Calculated properties

## Zr₃V₃C in #227
DFT (PBE) results
largest spin moment on one atom: 0.000 μB

## cubic perovskite KMnF₃
DFT (PBE) results
largest spin moment on one atom: 4.137 μB
experimental value: ordered moment 5.1 μB (perovskite, for Mn, neutron diffraction)

## ScMn₂NbO₆ in #146
DFT (r2SCAN) results
largest spin moment on one atom: 4.490 μB

## CrZn₃Fe₈O₁₆ in #21
PBE+U results
largest spin moment on one atom: 4.300 μB

## Na₃Ni₂F₇ in #139
DFT (r2SCAN) results
largest spin moment on one atom: 1.720 μB

## SrEuAl₈ in #65, biaxial ε_∥ = -1.5%, (001) plane
DFT (PBE) results
largest spin moment on one atom: 6.542 μB
energy relative to the unstrained cell: 3.661 meV/atom
mean in-plane stress, positive in tension: -1.824 GPa

## Cr₂F₃Cl₃, 2D form, uniaxial strain of +1.6% in the sheet plane, transverse to the shortest primitive vector
DFT (PBE) results
largest spin moment on one atom: 3.046 μB

## ilmenite-type MnSnO₃, +3% biaxial strain parallel to (0001), zero out-of-plane strain
hybrid DFT (HSE06) results
largest spin moment on one atom: 4.591 μB

## Pb₂TiTaO₆ in #123
DFT (PBEsol) results
remark: doubtful
largest spin moment on one atom: 0.340 μB

## VIrO₄ in #109
DFT (r2SCAN) results
largest spin moment on one atom: 1.220 μB

## NiIn₂S₄ thiospinel
HSEsol results
largest spin moment on one atom: 1.323 μB

## Li₂InFeS₄ in #22
DFT (PBE) results
largest spin moment on one atom: 3.406 μB

## ZnNiTi2O6 in R3
DFT (PBE) results
largest spin moment on one atom: 1.535 μB

## BaMoP2O8 in C2/m, -2% uniaxial strain along [001]
DFT (LDA) results
largest spin moment on one atom: 1.541 μB
experimental value: unstrained BaMoP2O8 (monoclinic yavapaiite-type, C2/m): ordered moment 1.42 μB (for Mo, 1.5 K, neutron powder diffraction)

## CaMn₂As₂ in #164, +2% biaxial strain parallel to (0001), zero out-of-plane strain
rSCAN results
largest spin moment on one atom: 4.090 μB

## MoCl₃, 2D form, isotropic in-plane strain of +2.4%
DFT (PBE) results
largest spin moment on one atom: 0.000 μB